First-principles data

defect chalcopyrite CdIn2Te4; r2SCAN meta-GGA; theoretical band gap E_g: 1.39 eV; vs measured: band gap = 1.2 eV (295 K, photocurrent spectroscopy)
Fe2CoPdB2 (space group #28); DFT (PBEsol); theoretical band gap E_g: 0.00 eV
GaB3SbAs3 (space group #160), Cm site ordering, fraction of unlike pairs = 50%; HSE06 hybrid DFT (remark: doubtful: the step to a band edge, which was taken from another method's bands, may not hold here); theoretical band gap E_g: 0.41 eV
α-Si3N4; GFN1-xTB (tight binding); theoretical band gap E_g: 4.79 eV; vs measured: optical gap = 5.6 eV (powder, diffuse reflectance edge)
GaBP2 (space group #115); DFT (PBEsol); theoretical band gap E_g: 0.23 eV
Bi2Sc2Se3Te3 (space group #8), under 6 GPa pressure; PBE+rVV10L; theoretical band gap E_g: 0.00 eV
ScGe2SbTe5 (space group #156), +0.8% strain applied along the [1-100] axis; HSE06 hybrid DFT; theoretical band gap E_g: 0.62 eV
ThOS (space group #129); DFT (PBEsol); theoretical band gap E_g: 0.91 eV; vs measured: band gap = 2.22 eV (single crystal, single-crystal optical absorption)
GaAlN2 (space group P3m1), -2% biaxial strain in the (0001) plane; DFT (PBE); theoretical band gap E_g: 2.61 eV
CdI2-type MgBr2 (space group #164), +1% (0001) biaxial strain; HSE06@PBE; theoretical band gap E_g: 5.41 eV; vs measured: unstrained MgBr2 (P-3m1): band gap = 8.2 eV
Cd3ZnS4 (space group #215); HSE06@PBE; theoretical band gap E_g: 2.32 eV
defect chalcopyrite HgAl2Se4 (space group #82), (110) in-plane biaxial strain of +3%, no out-of-plane cell relaxation; WC; theoretical band gap E_g: 1.25 eV
rock-salt SrSe (space group #225); HSE06 hybrid DFT; theoretical band gap E_g: 3.50 eV; vs measured: band gap = 3.81 eV (NaCl structure, 2 K, indirect, X-Gamma)
Cs2ZnS2O6 (space group #166); DFT (PBEsol); theoretical band gap E_g: 3.87 eV
CdGa2PbO6 (space group #164), in the CdGa2SnO6 lattice; PBE+D3(BJ); theoretical band gap E_g: 0.00 eV
Mg2SnHfO6 (space group #146); r2SCAN0; theoretical band gap E_g: 6.30 eV
WMoP3As (space group Cm); r2SCAN meta-GGA; theoretical band gap E_g: 0.00 eV
PbZrO3 (space group #99); DFT (PBE); theoretical band gap E_g: 2.23 eV
WMo2ReS8 (space group P-6m2); r2SCAN meta-GGA; theoretical band gap E_g: 0.00 eV
SnZnSe2, freestanding sheet; HSE06@PBE; theoretical band gap E_g: 2.02 eV
AlNb2 (space group P63/mmc); DFT (PBE); theoretical band gap E_g: 0.00 eV; vs measured: AlNb2 (phase not stated): band gap = 0 eV (metallic, no gap)
Pb2SnHgTe4 (space group P4/mmm), +4.5% biaxial strain in the (110) plane; DFT (PBE); theoretical band gap E_g: 0.00 eV
AlInN2 (space group #8), +0.75% (001) biaxial strain; r2SCAN meta-GGA; theoretical band gap E_g: 1.61 eV; vs measured: Al0.5In0.5N (alloy, wurtzite, P63mc): optical gap = 2.56 eV (film, sputtered on sapphire, degenerate n-type 10^20-10^21 cm-3, Burstein-Moss shifted)
WMo4As4P (space group #8), +0.8% (001) biaxial strain; DFT-LDA; theoretical band gap E_g: 0.00 eV
Ag4NBr (space group #215); revPBE (remark: doubtful: the gap is so narrow that the bands may be crossed or inverted); theoretical band gap E_g: 0.10 eV
NbWMoSi6 (space group #42), -0.8% (001) biaxial strain; DFT (PBEsol); theoretical band gap E_g: 0.00 eV
W3MoTe8 (space group #187), -1.2% strain applied along the [11-20] axis; HSE06@PBE; theoretical band gap E_g: 1.09 eV
Ni3Cu3Sn2 (space group #6), +1.5% (001) biaxial strain; optB88-vdW; theoretical band gap E_g: 0.00 eV
CsCl-type CoGa; vdW-DF-C09; theoretical band gap E_g: 0.00 eV
W2Co2CuAl3 (space group #47), +0.75% (100) biaxial strain; DFT (PBE); theoretical band gap E_g: 0.00 eV
α-quartz SiO2 (space group P3221), at 8 GPa; HSEsol; theoretical band gap E_g: 8.19 eV; vs measured: SiO2 (quartz, P3121) at ambient pressure: band gap = 9.0 eV (approximate)
B7N4P3 (space group #160), +0.75% (0001) biaxial strain; GFN1-xTB (tight binding); theoretical band gap E_g: 0.93 eV